According to MGGAC, Nb2TaVPb4Sb4 (#107) has a total magnetic moment per atom of 0.2 μB/atom. According to PBEsol+SOC, V2Sn2S7Se (#156) has a total magnetic moment per atom of 0.2 μB/atom. At the rev-vdW-DF2 level, MnSnS4 (#10) (AFM stacking of FM (001) layers) shows a total magnetic moment per atom of 0.0 μB/atom. Experiment gives VMnFeAl (F-43m) a saturation moment per atom of 0.21 μB (quaternary Heusler with Fe/Mn disorder, 3 K, isothermal magnetization). According to WC, VMnFeAl (F-43m) has a total magnetic moment per atom of 0.2 μB/atom. According to PBEsol, FePd2Ni5 (#139) (pressurized to 1.5 GPa) has a total magnetic moment per atom of 0.8 μB/atom. According to HSE12s, Mg5CoS6 (C2/m) has a total magnetic moment per atom of 0.2 μB/atom. According to PBEsol+SOC, MnN2Se2 (#12) (spin-parallel state) has a total magnetic moment per atom of 0.5 μB/atom. According to HSE06, HfZr2CrC4 (#2) (P-1 configuration) has a total magnetic moment per atom of 0.3 μB/atom. According to HSE06, Co4PtNi (#25) has a total magnetic moment per atom of 1.6 μB/atom. At the r2SCAN level, CoPdNi (#44) shows a total magnetic moment per atom of 1.0 μB/atom. At the HSE06 level, CdCr2VO6 (#146) (+3% [11-20] uniaxial strain) shows a total magnetic moment per atom of 0.7 μB/atom. According to PBEsol, Sr3RuO6 (#12) (uniaxially strained by -1.5% along [100], zero transverse strain) has a total magnetic moment per atom of 0.2 μB/atom. At the PBEsol level, HfTiCu3 (P4mm) shows a total magnetic moment per atom of 0.0 μB/atom. According to r2SCAN, GdY2Ag3In3 (Amm2) (-0.5% biaxial strain in the (001) plane) has a total magnetic moment per atom of 0.8 μB/atom. In experiments on Mn2PdIn (F-43m), the saturation moment per atom is 0.115 μB (polycrystal, 2 K, SQUID magnetometry). At the PBEsol level, Mn2PdIn (F-43m) shows a total magnetic moment per atom of 0.1 μB/atom. At the TASK level, Fe3B2 (#127) (pressurized to 6 GPa) shows a total magnetic moment per atom of 1.4 μB/atom. According to WC, PbOsF6 (#148) has a total magnetic moment per atom of 0.2 μB/atom. At the MS-B86bl level, MnNiZn6 (#225) (remark: not the ground state) shows a total magnetic moment per atom of 0.3 μB/atom. At the PBEsol+SOC level, VGaO3 (#194) shows a total magnetic moment per atom of 0.4 μB/atom. At the MS0 level, W2Ir3Co3 (#187) shows a total magnetic moment per atom of 0.5 μB/atom. At the HSEsol level, CrPd5Te (#123) shows a total magnetic moment per atom of 0.0 μB/atom. According to LDA, KU2Te6 (Immm) (+0.75% uniaxial strain along [001]) has a total magnetic moment per atom of 0.4 μB/atom. At the HSE06 level, Cr4VSe8 (P-3m1) shows a total magnetic moment per atom of 1.0 μB/atom. According to PBEsol, Co4AgRu5 (#123) (keeping the Co4AgAl5 lattice) has a total magnetic moment per atom of 0.5 μB/atom.